- WO2 in P21/c: DFT (PBEsol) D(E) averaged from about 0.4 eV below to about 0.4 eV above E_F 0.240 states/eV per atom
- VSeTe, 2D slab, +2% uniaxial strain along the shortest lattice vector: r2SCAN+rVV10 m_e* 0.80 m₀
- TaSbO5 in I4mm: DFT (PBE) atomic volume 19.0 Å³/atom
- silicon in C2/m, (001) plane strained biaxially by +0.8%: DFT (PBE) lowest Γ-point phonon frequency excluding acoustic modes (imaginary reported as negative) 91.68 cm^-1
- CsNaPb2I6 in P4/mmm: PBE0 calculated band gap 2.60 eV
- indium phosphate in P3_121: SevenNet-0 (machine-learned potential) E_form -2.01 eV atom⁻¹
- Sn2CGe in P-4m2, at 4 GPa: r2SCAN meta-GGA atomic volume 20.9 Å³/atom
- Ge3Si3N8 in R-3m: DFT (PBEsol) hole conductivity effective mass (directional harmonic mean) 0.815 m₀, VRH shear modulus G 205.4 GPa, polycrystalline Young's modulus (Hill) 490.6 GPa, C11 584.6 GPa, C12 128.9 GPa
- Ni2In-type dicobalt germanide, at a pressure of 10 GPa: r2SCAN meta-GGA lattice constant a 3.910 Å, lattice constant c 4.864 Å, ρ_calc 9.827 g/cc, mean distance to the closest neighbouring atom 2.315 Å, d_min(Ge–first shell) 2.257 Å, longest Ge bond length in the first coordination shell 2.564 Å; vs measured: Co2Ge (P63/mmc) at ambient pressure: a = 3.914, c = 5.004 Å (X-ray diffraction); Co2Ge (hexagonal, P63/mmc) at ambient pressure: density 8.91 g/cm³
- alpha-LiAlO2 in R-3m, +1% uniaxial strain along [0001]: PBE+D3(BJ) (remark: without LO-TO splitting) highest optical phonon frequency at Γ 734 cm^-1
- WMo2 in Fmmm: WC D(E) averaged from about 0.2 eV below to about 0.2 eV above E_F 0.542 states/eV per atom, Fermi-surface average of v_F 7.780 10⁵ m/s
- Zr2CN in C2/c: DFT (PBEsol) E_form -1.50 eV atom⁻¹
- WZrN2 in Pmma: PET-OMat-S (machine-learned potential) VRH shear modulus G 157.4 GPa, polycrystalline Young's modulus (Hill) 398.6 GPa, ν_H 0.266, longitudinal sound speed in the polycrystalline material 6.647 km/s, isotropic aggregate V_S 3.752 km/s, Debye temperature (elastic) 554.5 K
- 4H-germanium, applied [1-100]–[11-20] shear of +1.8%: r2SCAN meta-GGA lowest Γ-point phonon frequency excluding acoustic modes (imaginary reported as negative) 51.62 cm^-1
- magnesium silicon arsenide in R-3m: DFT (PBEsol) (remark: without LO-TO splitting) highest optical phonon frequency at Γ 263 cm^-1
- germanium disulfide, 2D slab, +3% in-plane uniaxial strain perpendicular to the shortest lattice vector: DFT (PBEsol) conduction band minimum below the vacuum level 4.50 eV
- pyrophanite (manganese titanate) in R-3, applied [1-100]–[11-20] shear of +1.12%: PET-OMat-S (machine-learned potential) energy difference ΔE with respect to the unstrained lattice 0.320 meV atom⁻¹, shear stress τ 0.804 GPa
- Mg6S3Te2Se in P31m: PET-OMAD-S (machine-learned potential) E_form -1.15 eV atom⁻¹
- Pd4Ni2Si3 in Amm2: DFT-LDA (remark: doubtful: it includes the strain energy of another functional's geometry) E_form -0.70 eV atom⁻¹
- ScInN2 in R-3m, +2% biaxial strain parallel to (0001), zero out-of-plane strain: DFT (PBE) calculated minimum vertical band gap 1.232 eV
- thortveitite-type indium germanate in C2/m: PBE0@PBE calculated band gap 4.19 eV; vs measured: band gap 4.43 eV
- PdNi3 in P4/mmm, -3.6% [110] uniaxial strain, lateral dimensions fixed: DFT (PBE) D(E) averaged from about 0.2 eV below to about 0.2 eV above E_F 1.666 states/eV per atom, electron spin polarization in an energy window around E_F -77.33 %, largest on-site spin moment 0.726 Bohr magnetons, energy difference ΔE with respect to the unstrained lattice 13.61 meV atom⁻¹, stress along the uniaxial loading direction (positive for tension) -10.43 GPa
- Co4GeSi in P-6m2: PET-OMat-S (machine-learned potential) atomic volume 11.1 Å³/atom
- ScAlN2 in P3m1: PET-MAD-S 1.6 (machine-learned potential) atomic volume 12.4 Å³/atom
- InAl2 in P-3m1: DFT (PBEsol) D(E) averaged from about 0.2 eV below to about 0.2 eV above E_F 0.418 states/eV per atom, Fermi-surface average of v_F 13.03 10⁵ m/s
- ScSbO4 in Cmmm, applied [001]–[010] shear of +1.8%: DFT (PBE) total (electronic + ionic) dielectric constant 15.2
- BaSrHfTiO6 in F-43m: SevenNet-l3i5 (machine-learned potential) VRH shear modulus G 93.64 GPa, polycrystalline Young's modulus (Hill) 235.6 GPa, C11 296.2 GPa, C12 95.33 GPa, C44 89.37 GPa
- Fe2CoPt3Ni2 in Pmmm: MACE-MPA-0 (machine-learned potential) atomic volume 13.2 Å³/atom
- sodium hydrogen selenate in P2_1/c, +1.2% [001] uniaxial strain: r2SCAN meta-GGA lattice constant a 5.253 Å, b-axis length 7.863 Å, lattice constant c 9.393 Å, ρ_calc 3.078 g/cc, mean distance to the closest neighbouring atom 1.556 Å, d_min(O–first shell) 1.008 Å; vs measured: NaHSeO4 (P21/c): a = 5.295, b = 7.873 Å (diffraction structure determination, on the paper's own axes)
- AuCuV2O4 in P-6m2, at a pressure of 15 GPa: DFT (PBE) D(E) averaged from about 0.2 eV below to about 0.2 eV above E_F 0.550 states/eV per atom, electron spin polarization in an energy window around E_F 1.77 %, largest on-site spin moment 0.391 Bohr magnetons
- Ga3AlAs3Sb in Cm, applied [010]–[100] shear of +3.6%: PBEsol+D3 calculated minimum vertical band gap 0.413 eV
- Ta2Nb2ZrMoN6 in P-6, in the unit cell of Ta2Nb2VMoN6: DFT (PBE) D(E) averaged from about 0.4 eV below to about 0.4 eV above E_F 0.133 states/eV per atom